Simulation summary

Within r2SCANh, Al2Te4Se (I4/m) (remark: doubtful: it includes the strain energy of another functional's geometry) is found to have an energy of mixing from Al2Se5 and Al2Te5 in the I4/m structure of 103.7 meV/atom.

LiMoOsGa (F-43m) was studied in PBEsol, where its formation energy equals -0.19 eV/atom.

NaYAs2O7 (C2) was studied in HSE06+BSE, where its binding energy of the lowest direct exciton equals 1.190 eV, its energy of the lowest bright exciton equals 4.711 eV and its refractive index at 589 nm with excitons equals 1.806.

Within HISS, RbSnInBr6 (P312) is found to have an elastic constant C44 of 4.67 GPa, a highest zone-centre vibration of the computed cell of 179.9 cm⁻¹, a Poisson's ratio (Hill average) of 0.368, a longitudinal speed of sound in a polycrystal of 2.058 km/s, a transverse speed of sound in a polycrystal of 0.940 km/s and an elastic Debye temperature of 92.61 K.

Within HISS, ZnAsTe (Pmn21) is found to have a density of states within about 0.2 eV of the Fermi level of 0.347 states/eV per atom.

Within PBEsol, Zr2TiC3 (I4/mmm) is found to have a resistivity from phonons at 300 K (in the basal plane) of 23.28 μΩ cm, a resistivity from phonons at 300 K (along c) of 21.29 μΩ cm, an electron-phonon coupling constant λ of 0.203 and an electrons' mean free path at 300 K of 16.28 nm.

Within PET-MAD-S 1.6 (machine-learned potential), Al5C3N (P63mc) (+1.5% biaxial strain parallel to (10-10)) is found to have a volume of 11.6 Å³/atom. In experiments on unstrained Al5C3N (P63mc), the volume is 11.22 Å³/atom (diffraction).

Sr2ZnO3 (Immm) was studied in LDA, where its volume equals 14.2 Å³/atom.

TlHfS2Cl (P21/m) ([010] axis strained uniaxially by -3%) was studied in HISS, where its calculated smallest direct gap equals 2.513 eV.

YScAl2O6 (R-3) was studied in r²SCAN, where its electron effective mass equals 1.93 m_e.

Co5IrNi3 (P31m) was studied in PBEsol, where its volume equals 10.9 Å³/atom.

Within HSE06, KAg2SbSe4 (I-42m) is found to have a calculated smallest direct gap of 1.853 eV.

TiWGeSi3 (C2) was studied in r²SCAN, where its electron-phonon coupling constant λ equals 0.365 and its electrons' mean free path at 300 K equals 7.504 nm.

Within MS1, NaIn2GaF6 (Fm-3m) is found to have a volume of 15.2 Å³/atom.

Within AM05, Nb4W (P-1) is found to have a density of states within about 0.4 eV of the Fermi level of 1.121 states/eV per atom.

Mg2V2O7 (C2/m) was studied in MACE-MPA-0 (machine-learned potential), where its volume equals 12.7 Å³/atom. In experiments on Mg2V2O7 (P-1), the volume is 12.13 Å³/atom (diffraction).